With r²SCAN, we obtain for Mg3BeSTe3 (R3m) a theoretical band gap of 2.4 eV.
Calculations on In4N3Sb (Pmm2) with HSE12s yield a theoretical band gap of 0.0 eV.
With SCAN0, we obtain for MgP4 (P21/c, no. 14) a theoretical band gap of 2.0 eV.
With LDA, we obtain for AlGeO3 (P-31m) (at 10 GPa) a theoretical band gap of 4.0 eV.
With HSE06, we obtain for Al5Sb3O3 (Pmm2, no. 25) a theoretical band gap of 0.0 eV.
With PBEsol, we obtain for BaScCu2Ge2 (P-3m1, no. 164) a theoretical band gap of 0.0 eV.
Calculations on ScTaP2 (R-3m, no. 166) (with the lattice vectors of ScZrP2) with HSEsol+SOC yield a theoretical band gap of 0.0 eV.
Calculations on CdGeTeO6 (P312) with HSE06 yield a theoretical band gap of 3.8 eV.
Calculations on W2IrNi (Pmm2, no. 25) (uniaxial [100] strain of +3%) with HSE12s yield a theoretical band gap of 0.0 eV.
With PBEsol+DMFT, we obtain for VB2 (R-3m, no. 166) a theoretical band gap of 0.0 eV. When VB2 (phase not stated) is measured, the band gap is 0 eV (metallic, no gap).
Calculations on Fe5SiAs (P4/mmm, no. 123) (biaxially strained by -2% in the (001) plane) with HSE06 yield a theoretical band gap of 0.0 eV.
Calculations on Ce3CoSn (Pm-3m, no. 221) with optB86b-vdW+U yield a theoretical band gap of 0.0 eV.
Calculations on Ta2Pb (I4/mmm) (-3.6% biaxial strain in the (110) plane) with HSE06 yield a theoretical band gap of 0.0 eV.
Calculations on Zr2NbC3 (I4/mmm, no. 139) with MS0 yield a theoretical band gap of 0.0 eV.
Calculations on pyrite-type MgF2 (at 8 GPa) with LDA yield a theoretical band gap of 7.5 eV. As measured, MgF2 (P42/mnm) at ambient pressure has a band gap of 12.0 eV.
With HSE06, we obtain for K2Ag2ThS4 (C2/m) a theoretical band gap of 2.4 eV.
Calculations on SrCd2TeO6 (R-3, no. 148) with r2SCAN+D4 yield a theoretical band gap of 2.3 eV.
Calculations on Ba2YZrO6 (C2/m) (+2.4% biaxial strain in the (001) plane, other dimensions held) with GAM yield a theoretical band gap of 0.0 eV.
Calculations on 15R-ZnS (biaxially strained by +3% in the (0001) plane) with HSE06 (remark: doubtful: a label or description may not fit the structure that was computed) yield a theoretical band gap of 3.2 eV. Measurements on unstrained ZnS (sphalerite, F-43m) find a band gap of 3.6 eV.
Calculations on Sn4Te3Se (C2, no. 5) with HSE06 yield a theoretical band gap of 0.0 eV.
With PBEsol, we obtain for PtPd (Pmmn, no. 59) a theoretical band gap of 0.0 eV.
Calculations on beta-Ga2Se3 (+4.5% biaxial (010) strain at constant perpendicular cell length) with GLLB-SC yield a theoretical band gap of 2.1 eV. Experiment gives unstrained Ga2Se3 (β, Cc) a band gap of 2.04 eV (77 K, indirect, electroabsorption).
With r2SCAN+rVV10, we obtain for NiZrO3 (R-3, no. 148) a theoretical band gap of 2.7 eV.
With rSCAN, we obtain for W2TaSi2C5 (P3m1, no. 156) a theoretical band gap of 0.0 eV.
With HSE06, we obtain for ZrZnAl2 (P4/mmm, no. 123) (at 1.5 GPa) a theoretical band gap of 0.0 eV.
Calculations on CaLa2Ir (R3m, no. 160) (at 2 GPa) with PBEsol yield a theoretical band gap of 0.0 eV.
Calculations on WMoAgAl9 (P312, no. 149) with MS0 yield a theoretical band gap of 0.0 eV.
With HSE06, we obtain for L12 MnNi3 (Pm-3m, no. 221) (uniaxial [001] strain of +2%) a theoretical band gap of 0.0 eV. In the lab, unstrained MnNi3 (ordered fcc, Pm-3m) shows a band gap of 0 eV (metallic, no gap).
With PBEsol, we obtain for MgYAu2Hg2 (P-3m1) a theoretical band gap of 0.0 eV.
With optB86b-vdW, we obtain for In2AsSb (Pmm2, no. 25) a theoretical band gap of 0.0 eV. Experiment gives InAs0.50Sb0.50 (alloy, zinc blende, F-43m) a band gap of 0.11 eV (film, 5 K, magneto-infrared transmission).
Calculations on In5NP2As2 (R3m, no. 160) with vdW-DF3-opt1 yield a theoretical band gap of 0.0 eV.
Calculations on CdIn2SnO6 (R3) (+3% uniaxial strain along [1-100], other dimensions held) with RS-DDH yield a theoretical band gap of 2.8 eV.